DFT results

rev-vdW-DF2 gives CaSnO2 [P4mm] an effective mass of electrons of 0.39 m_e.
PET-OMAD-S (machine-learned potential) gives SnSi2C3 [P3m1] (-3% biaxial strain in the (0001) plane, other dimensions held) a total energy per atom referenced to zero strain of 31.69 meV/atom and an average in-plane stress (tensile positive) of -14.41 GPa.
CHGNet 0.3.0 (machine-learned potential) gives Au [I4/mmm] (remark: doubtful) a cell volume per atom of 18 A^3/atom. Experimentally, Au (Fm-3m) has a volume of 16.96 Å³/atom (diffraction).
GGA-PBE gives Pb2HfTiO6 [P4/mmm] an effective mass of electrons of 0.28 m_e.